compound  symmetry  system  theory  remark  highest-frequency Γ mode without LO–TO splitting [1/cm]  observed
hexagonal-diamond Ge  P63/mmc  +2.4% uniaxial strain along [11-20]  r2SCAN  without LO-TO splitting  297  unstrained Ge (4-layer polytype, P63/mmc): highest zone-centre phonon 299 cm⁻¹ (powder, Raman)
Sr3Nb2TiO9  P-3m1  -  MACE-MPA-0 (machine-learned potential)  without LO-TO splitting  663  -